Crystal & Symmetry & System & Theory & Result & experiment \\
\hline
ZrRhP & #62 & (210) face & r2SCAN & surface energy 1.69 J/m² & - \\
MoIr$_2$ & #63 & - & r2SCAN & net moment 0.00 μB per atom & - \\
Th4C3 & R-3m & - & r2SCAN+D4 & volume 21.8 Å³ per atom & - \\
Mg$_2$MnPd$_5$ & #55 & (201) face & r2SCAN & surface energy 1.38 J/m² & - \\
NaCaYF$_6$ & #143 & - & r2SCAN & density 4.06 g/cm³; energy above competing phases -6 meV/atom; cohesive energy 5.48 eV/atom & - \\
C15 LaMg2 & Fd-3m & - & r2SCAN & volume 28.3 Å³ per atom & volume 28.27 Å³/atom (diffraction) \\
AlN & - & NM calculation & r2SCAN+rVV10 & energy of formation -1.68 eV per atom & AlN (P63mc): formation enthalpy -318 kJ/mol (298.15 K) \\
Y$_3$BiO$_6$ & #148 & - & G0W0@r2SCAN (with r2SCAN's spin-orbit coupling added) & calculated least direct gap by G0W0 with spin-orbit coupling 3.98 eV; calculated excess of the least direct gap over the band gap by G0W0 with spin-orbit coupling 0.00 eV & - \\